First-principles data

Within HSE06 hybrid DFT, tetragonal AuIr2 [I4/mmm, No. 139] is found to have a lowest optical phonon frequency at Γ (imaginary shown as negative) of 77.69 cm-1.
rhombohedral HITeTi [R3m, No. 160] (on the lattice of TiSeHI) was studied in r2SCAN+D3(BJ) (remark: without LO-TO splitting), where its highest Γ-point phonon frequency equals 903 cm-1.
Mg3Cu2In [P4/mmm] was studied in DFT-LDA (remark: doubtful: the k-mesh, or the interpolation on it, may be too coarse; without LO-TO splitting), where its highest Γ-point phonon frequency equals 272 cm-1.
Within HSE06 hybrid DFT, CaGeO3 perovskite [Pnma] (+1% uniaxial strain along [001]) is found to have a calculated smallest valence-to-conduction band gap at the same k-point of 3.899 eV.
Within RPA@r2SCAN, rhombohedral InSi2 [R-3m, No. 166] is found to have a ΔE_f of 0.28 eV per atom.
Within SevenNet-0 (machine-learned potential), rhombohedral As3Ga5N2 [R3m, No. 160] is found to have a lowest optical phonon frequency at Γ (imaginary shown as negative) of 38.71 cm-1.
Within BEEF-vdW, vanadium aluminium carbide MAX phase [P63/mmc, No. 194] is found to have a volume per atom of 12.0 Å³ per atom.
triclinic H4SeTe3Tl4 [P1, No. 1] was studied in SevenNet-l3i5+D3(BJ) (machine-learned potential) (remark: doubtful: the cell and its end members may not have kept one structure), where its energy of mixing ΔE_mix (reference states: TlHSe and TlHTe, both in space group P-1) equals 2.719 meV/atom.
In5N2P2As [R3m] (+0.8% biaxial strain in the (0001) plane) was studied in rev-vdW-DF2, where its electronic density of states near the Fermi level (within about 0.2 eV) equals 0.089 states/eV per atom.
W2VSi2C5 [P3m1] was studied in HSE06 hybrid DFT, where its ΔE_f equals 0.27 eV per atom.
Within HSEsol, CoRu3Sn8 [P422] is found to have an electronic density of states near the Fermi level (within about 0.4 eV) of 0.421 states/eV per atom.
Within r2SCAN meta-GGA, cubic Mo (molybdenum) [Im-3m, No. 229] (+1.6% biaxial strain in the (110) plane) is found to have a volume per atom of 15.9 Å³ per atom. In the lab, unstrained Mo (Im-3m) shows a volume of 15.59 Å³/atom (diffraction).
Hf4PdCu [P4/mmm] was studied in vdW-DF-cx, where its volume per atom equals 18.5 Å³ per atom.
Within SevenNet-l3i5+D3(BJ) (machine-learned potential), rhombohedral ordered ZnS0.2Se0.8 [R3m, No. 160] is found to have a volume per atom of 22.1 Å³ per atom.
Within GGA-PBEsol, trigonal Al3AsInP3 [P3m1, No. 156] is found to have a calculated E_gap of 1.32 eV.
Within r2SCAN meta-GGA, YPdP [P63/mmc] is found to have an elastic constant C44 of 44.48 GPa, a ν_VRH of 0.319, a polycrystalline longitudinal elastic wave velocity v_l of 5.344 km/s, a polycrystalline transverse sound velocity of 2.756 km/s and a Debye temperature from elastic wave velocities of 345.6 K.
Within r2SCAN meta-GGA, tetragonal BeCdSe2 [P-4m2, No. 115] (-0.5% biaxial strain in the (001) plane) is found to have a volume per atom of 22.4 Å³ per atom.
tetragonal CrHf5 [P4/mmm, No. 123] was studied in r2SCAN meta-GGA, where its mass per unit volume equals 12.56 g/cm³, its average nearest-neighbor distance ⟨d_NN⟩ equals 2.993 Å, its unit-cell edge length a equals 3.200 Å, its c-axis length equals 12.19 Å and its avg. 1NN shell distance (Hf site) equals 3.166 Å.
orthorhombic CuO4Sn3 [Amm2, No. 38] was studied in rVV10, where its electronic density of states near the Fermi level (within about 0.2 eV) equals 0.204 states/eV per atom, its G_VRH equals 21.18 GPa, its Young's modulus (Voigt–Reuss–Hill average) equals 52.98 GPa and its ν_VRH equals 0.251.
tetragonal As4Be2SiSn [I-4, No. 82] was studied in HISS, where its Debye temperature from elastic wave velocities equals 423.9 K.
Within GGA-PBEsol, tetragonal CuHfRhSi2 [I-4m2, No. 119] is found to have an elastic constant C33 of 304.7 GPa, an elastic constant C44 of 83.48 GPa, a ν_VRH of 0.337, a polycrystalline longitudinal elastic wave velocity v_l of 5.451 km/s, a polycrystalline transverse sound velocity of 2.700 km/s and a Debye temperature from elastic wave velocities of 371.4 K.
rhombohedral AuBa2FO2 [R-3m, No. 166] was studied in HSE06 hybrid DFT, where its K_0 equals 46 GPa.
Within HSE06 hybrid DFT, NaAlAsH [P63mc] is found to have a lowest optical phonon frequency at Γ (imaginary shown as negative) of 56.97 cm-1.
Within DFT-LDA, LaCo2Ag [P4/mmm] is found to have a magnetization M of 0.29 μB/atom.
Within GGA-PBEsol, tetragonal CInTi2Y [P4/mmm, No. 123] is found to have an electronic density of states near the Fermi level (within about 0.2 eV) of 0.817 states/eV per atom, a G_VRH of 85.55 GPa, a Young's modulus (Voigt–Reuss–Hill average) of 208.8 GPa, an elastic constant C11 of 264.5 GPa, an elastic constant C12 of 85.93 GPa and an elastic constant C13 of 40.45 GPa.
orthorhombic MgO3Pd2 [Immm, No. 71] was studied in HSE06 hybrid DFT, where its calculated E_gap equals 0.00 eV.
Within PET-MAD-S 1.6 (machine-learned potential), orthorhombic MoPd2 [Immm, No. 71] is found to have a ΔE_f of -0.06 eV per atom.
Within HSE06 hybrid DFT, cubic AgAlMgNi [F-43m, No. 216] is found to have a calculated E_gap of 0.00 eV.
Within vdW-DF2, ScPdGa [P-6m2] is found to have an electronic density of states near the Fermi level (within about 0.2 eV) of 0.675 states/eV per atom and a mean Fermi speed of 4.023 10⁵ m/s.
monoclinic Ag2La2N3O [Pm, No. 6] was studied in LDA+U, where its electronic density of states near the Fermi level (within about 0.2 eV) equals 0.519 states/eV per atom.
Within GGA-PBEsol, orthorhombic CsH2Pt [Cmcm, No. 63] (on the lattice of FrPtH2) is found to have a calculated E_gap of 0.00 eV.
Within r2SCAN meta-GGA, tetragonal AlCa2NaS4 [I-42m, No. 121] is found to have a harmonic mean of the directional hole effective masses of 2.163 m_0.